Computed values

MS-PBEl predicts that the Au-Cu-Ni-In compound Au2Cu3NiIn2 in Amm2 (remark: doubtful: it includes the strain energy of another functional's geometry) has an E_f of -0.06 eV/atom. DFT (LDA) gives the Ir-Ni compound IrNi5 in P-62m a DOS near EF (about ±0.2 eV) of 1.712 states/eV per atom, a degree of spin polarisation around EF of -40.46 %, a largest local spin magnetic moment μ_spin of 0.657 Bohr magnetons, a spin-orbit-induced magnetic anisotropy energy (positive for an easy axis) of 0.519 meV/atom, a magnetocrystalline anisotropy energy density (positive for an easy axis) of 7.709 MJ/m³ and a μ_orb of the most magnetic element of -0.010 Bohr magnetons. DFT-r2SCAN gives V6ON5 in I4/mmm (on the lattice of Nb6ON5) a mean nearest-neighbour distance of 2.098 angstrom and a mean distance between the vanadium site and the 4 closest atoms of 2.120 angstrom. HSE06+D3 gives C18H22Al2O4Se2 in P-1 (external pressure of 3 GPa) a theoretical energy band gap of 4.48 eV. MACE-MPA-0 (machine-learned potential) predicts that A15 Cr3Pt in Pm-3n (external pressure of 2.5 GPa) has a mean atomic volume of 12.8 A^3/atom. When Cr3Pt (Pm-3n) at ambient pressure is measured, the volume is 13.08 Å³/atom (diffraction). DFT-PBEsol predicts that chalcopyrite BeGeN2 has a minimum optical phonon frequency ω_min at the Γ point (imaginary modes negative) of 256.4 1/cm, a mean high-frequency relative permittivity of 5.289, a directionally averaged long-wavelength refractive index of 2.300 and an optical birefringence (extraordinary minus ordinary) of 0.017. r²SCAN+rVV10 gives MoPdTe4 (molybdenum palladium telluride) in Cm a mass per unit volume of 7.800 g/cc, a mean nearest-neighbour distance of 2.679 angstrom, a cell length a of 13.84 angstrom, a lattice parameter b of 3.734 angstrom, a c-axis lattice parameter of 6.504 angstrom and a lattice angle β of the conventional cell of 115.5 degrees. DFT (LDA) predicts that the Li-Ag compound Li7Ag2 in P-31m has an elastic modulus C33 of 59.78 GPa, an elastic modulus C44 of 10.40 GPa, a Voigt-Reuss-Hill Poisson ratio ν_VRH of 0.346, a vL (polycrystal) of 4.039 km/s, an aggregate shear-wave velocity VS of 1.960 km/s and a Debye temperature from elastic constants of 260.9 K. DD-PBE0 gives C14H14Cl2CdN2O in P-1 a theoretical energy band gap of 4.05 eV. LAK predicts that Ba2Au4InSi3 (barium gold indium silicide) in P-4m2 has an E_f of -0.38 eV/atom. DFT-HSE06 gives Sr6AlGaO2 in P4/mmm (P4/mmm order with 33% unlike pairs) (remark: doubtful: it includes the strain energy of another functional's geometry) an energy difference ΔE with respect to the Fm-3m ordered configuration of -0.181 meV/atom. EAM (force field) gives Co4PdNi in P-6m2 an elastic modulus C44 of 51.92 GPa, a Voigt-Reuss-Hill Poisson ratio ν_VRH of 0.351, a vL (polycrystal) of 5.182 km/s, an aggregate shear-wave velocity VS of 2.483 km/s and a Debye temperature from elastic constants of 364.6 K. DFT-r2SCAN predicts that MgLa2CrO6 (magnesium lanthanum chromium oxide) in R-3 has a net magnetic moment μ of 0.20 Bohr magnetons per atom. PBEsol+DMFT gives Ti3MoRu3Co in P4mm (+1% biaxial strain in the (100) plane) a theoretical energy band gap of 0.00 eV. DFT-PBEsol gives Mg2Sc2O5 (magnesium scandium oxide) in P6_3/mmc a theoretical energy band gap of 2.85 eV. DFT-PBEsol predicts that ψ-Au3In2 (-0.8% biaxial strain parallel to (10-10)) has a mean atomic volume of 20.7 A^3/atom. B3PW91 predicts that LuSF in P4/nmm has a theoretical energy band gap of 2.78 eV. DFT-PBEsol predicts that GaAl4N2As3 in I-4m2 (external pressure of 6 GPa) has a mean atomic volume of 15.9 A^3/atom. DFT-r2SCAN gives wurtzite-stannite Cu2HgGeS4 in Pmn21 (+2.25% biaxial strain in the (010) plane, other dimensions held) (remark: doubtful: two programs disagree under PBEsol) a ΔE vs. the undeformed cell of 9.943 meV/atom. DFT-HSE06 predicts that CsInZnSe2 (cesium indium zinc selenide) in Cmme (remark: doubtful) has a direction-averaged hole mass mh (harmonic mean) of 0.135 m_e. rev-vdW-DF2 gives V2Sn3S6Se4 in P3m1 a degree of spin polarisation around EF of 67.68 % and a largest local spin magnetic moment μ_spin of 1.196 Bohr magnetons. PET-MAD-S 1.6 (machine-learned potential) gives RuIn3 in P42/mnm (-0.5% uniaxial strain along [100]) a mean atomic volume of 22.2 A^3/atom. HSE06+D3(BJ) gives C6At6 in P2_1/c a theoretical smallest valence-to-conduction band gap at the same k-point of 1.372 eV. DFT-PBEsol gives WPt5 in P4/mmm a mean atomic volume of 15.1 A^3/atom.